Calculated properties

1. Bi4Au2YSm (space group P4mm, No. 99): MACE-MPA-0 (machine-learned potential) Voigt–Reuss–Hill shear modulus 17.44 GPa, VRH Young's modulus 47.30 GPa, elastic stiffness c11 72.06 GPa, elastic stiffness c12 35.30 GPa, elastic stiffness c13 49.23 GPa, elastic stiffness c33 92.84 GPa
2. BiNd2O2 (space group I4/mmm, No. 139), (001)-plane biaxial strain: -1%: GGA-PBEsol strain perpendicular to the (001) plane 0.973 %
3. YVO4 (space group Cmmm), at 7.5 GPa: MACE-MPA-0 (machine-learned potential) V/N 12.1 Å^3/atom [experimental value: YVO4 (I41/amd) at ambient pressure: volume = 13.28 Å³/atom (diffraction)]
4. Sn3HfSe6S2, two-dimensional crystal: optB86b-vdW (remark: doubtful: the gap is so narrow that the bands may be inverted) conduction-band effective mass 0.37 m0
5. ditantalum pentoxide (space group Cmmm, No. 65), (010)-plane biaxial strain: -1%: DFT-LDA V/N 13.4 Å^3/atom [experimental value: unstrained Ta2O5 (Pmmm): volume = 12.73 Å³/atom (diffraction)]
6. 10H-carborundum (space group P3m1, No. 156), under 5 GPa: r²SCAN relative volume change -2.090 %
7. TiWO4 (space group Imm2, No. 44), (001)-plane biaxial strain: +1.2%: GGA-PBEsol V/N 16.0 Å^3/atom
8. MoNb (space group Cmmm, No. 65): r2SCAN+D3(BJ)+SOC V/N 16.4 Å^3/atom
9. MnMg (space group Pm-3m, No. 221): r²SCAN lattice constant a 3.283 Å, ρ 3.719 g cm⁻³, mean nearest-neighbour distance 2.843 Å
10. α-calcium difluoride: GGA-PBEsol lattice constant a 5.421 Å, ρ 3.256 g cm⁻³, mean nearest-neighbour distance 2.347 Å [experimental value: a = 5.46 Å (host lattice for dilute Eu2+ doping), density = 3.18 g/cm³ (natural)]
11. Co2Ta (space group Fd-3m, No. 227), +1% (111) biaxial strain, out-of-plane dimension fixed: DFT-LDA calculated bandgap 0.00 eV
12. zinc blende Si0.5Ge0.5 (space group F-43m, No. 216), (001)-plane biaxial strain: +0.5%: Tersoff (force field) (remark: without LO-TO splitting) ω_max(Γ) 446 cm⁻¹ [experimental value: Si0.5Ge0.5 (diamond-type random alloy, Fd-3m): highest zone-centre phonon = 490 cm⁻¹ (film, 300 K, Raman scattering)]
13. ordered Sc0.5Al0.5BN2 (space group P1, No. 1), P1-ordered, unlike-pair fraction 56%: r²SCAN (remark: doubtful: the cells may differ in a second way, such as a distortion that only some of them made, so their differences needn't come from the stated change) calculated bandgap 2.52 eV
14. LiCs2SbCl6 (space group I4/mmm, No. 139): PET-OMat-S+D3(BJ) (machine-learned potential) V/N 28.7 Å^3/atom
15. InN (space group F-43m): DFT-LDA bulk modulus K 149 GPa [experimental value: InN (wurtzite, P63mc): bulk modulus = 139 GPa (from measured elastic constants)]
16. Pt2GeSi (space group Pmc21), +1% biaxial strain in the (001) plane: DFT-LDA density of states within about 0.2 eV of the Fermi energy 0.241 states/eV per atom
17. ordered Cd0.5Zn0.5S (space group P3m1, No. 156), P3m1-ordered, unlike-pair fraction 12%: SevenNet-0 (machine-learned potential) heat of formation -0.70 eV atom⁻¹
18. ordered K0.5Na0.5AlTe2 (space group I422, No. 97), uniaxially strained by -3% along [001]: GGA-PBEsol wavenumber of the lowest-lying optical phonon at the Brillouin zone centre (negative if imaginary) 46.26 cm⁻¹
19. TaSbO5 (space group I4mm, No. 107): HSE06@PBE calculated bandgap 3.81 eV
20. MoAsI (space group P-6m2, No. 187): r²SCAN (remark: doubtful: it includes the strain energy of another functional's geometry) heat of formation 0.21 eV atom⁻¹
21. WTaSe4, two-dimensional crystal, +1.2% uniaxial strain along the shortest lattice vector: MACE-MPA-0 (machine-learned potential) strain energy Es 1.155 meV per atom, in-plane uniaxial stress (+ tensile, − compressive) 0.933 N/m
22. ordered Ta0.5Nb0.5P (space group Pmm2, No. 25), uniaxially strained by +1.6% along [010]: GGA-PBE lattice constant a 3.304 Å, b 3.389 Å, c-axis lattice parameter 5.725 Å, ρ 8.697 g cm⁻³, mean nearest-neighbour distance 2.551 Å, smallest first-neighbour distance of tantalum 2.550 Å
23. V2Mn2Fe11Ge5 (space group R-3m): GGA-PBE net magnetic moment μ 0.60 μB per atom
24. ordered Cd0.4Mg0.6S0.6Se0.4 (space group R3m, No. 160): GGA-PBEsol harmonic average of the effective mass of holes over crystal directions 0.500 m0
25. Al2LuYO6 (space group P-3m1, No. 164), uniaxially strained by +2.4% along [0001]: SCAN harmonic average of the effective mass of holes over crystal directions 1.309 m0, strain energy Es 3.194 meV per atom, σ (uniaxial, tension positive) 4.172 GPa
26. trigonal Te (space group P3121), +1% biaxial strain in the (0001) plane: PBE+D3+SOC V/N 34.3 Å^3/atom [experimental value: unstrained Te (P3121): volume = 33.99 Å³/atom (diffraction)]
27. perovskite potassium trifluoronickelate, +3% (001) biaxial strain, out-of-plane dimension fixed: r²SCAN net magnetic moment μ 0.00 μB per atom
28. ordered InGa0.5Al0.5O3 (space group Cm, No. 8): r²SCAN lattice constant a 12.14 Å, b 3.123 Å, c-axis lattice parameter 6.407 Å, ρ 6.017 g cm⁻³, mean nearest-neighbour distance 1.936 Å, cell angle beta (conventional cell) 106.3 deg
29. ZrHf2CN (space group R3m, No. 160), -1.5% (0001) biaxial strain, out-of-plane dimension fixed: SCAN density of states within about 0.2 eV of the Fermi energy 0.677 states/eV per atom, strain energy Es 9.340 meV per atom, average in-plane stress (tensile positive) -7.015 GPa
30. AlB3N4 (space group P-4m2, No. 115), +3% (110) biaxial strain, out-of-plane dimension fixed: GGA-PBE harmonic average of the effective mass of holes over crystal directions 0.761 m0, strain energy Es 26.73 meV per atom, average in-plane stress (tensile positive) 20.23 GPa
31. ScIn3O6 (space group R3, No. 146): GGA-PBE heat of formation -2.04 eV atom⁻¹
32. Al2YLaO6 (space group R32, No. 155): HSE calculated direct band gap 6.327 eV